Computed values

Crystal & Space group & Functional & ΔH_f [eV/atom] & measured \\
\hline
NiPt & No. 187 & PET-OMat-S (machine-learned potential) & 0.0 & NiPt (P4/mmm): formation enthalpy = -19 kJ/mol (298 K, calorimetry) \\
YSc₂As₃ & No. 123 & PET-MAD-S 1.6 (machine-learned potential) & -1.6 & - \\